Formula  Symmetry  System  Method  V/N [Å³ per atom]  measured
rock salt ScN  Fm-3m  -  optB88-vdW  11.4  volume = 10.94 Å³/atom (diffraction)
MnZnTi2O6  R3  -  DFT-PBE  10.8  -
Ba2FeVO6  Pmm2  -  DFT-PBEsol  12.4  -
In2S3  R-3m  -1.5% biaxial strain parallel to (0001)  DFT (LDA)  20.9  unstrained In2S3 (R-3c): volume = 21.83 Å³/atom (diffraction)
CaLaPd4As4  C2/m  -  DFT-PBEsol  18.8  -
AgCdVO4  Pnma  -  DFT-PBE  14.0  volume = 13.29 Å³/atom (diffraction)
8H-SiC  P6_3mc  +1.5% biaxial strain parallel to (10-10)  GFN1-xTB (tight binding)  11.5  unstrained SiC (8-layer polytype, P63mc): volume = 10.34 Å³/atom (diffraction)
Cs2TeI6  Fm-3m  -  DFT-PBEsol  43.5  -
Na2LaBiSb  P4/nmm  -  PET-OMat-S (machine-learned potential)  31.1  -
Y3AlO6  R3  -  DFT-PBEsol  12.5  -
TiGe3O8  C2/m  -  PET-OMAD-S (machine-learned potential)  9.7  -
WMo  P2/m  -  EAM (force field)  15.8  -
2H-WSe2  -  uniaxially strained by -0.8% along [1-100]  MACE-MPA-0+D3(BJ) (machine-learned potential)  20.5  unstrained WSe2 (P63/mmc): volume = 20.26 Å³/atom (diffraction)
Ga5AlN6  P31m  -  DFT-PBE  11.6  -
LiGaHf2O6  P4/mmm  -  DFT-PBE  13.6  -
LiBSe2  Cm  under 10 GPa  PET-OMat-S (machine-learned potential)  15.8  -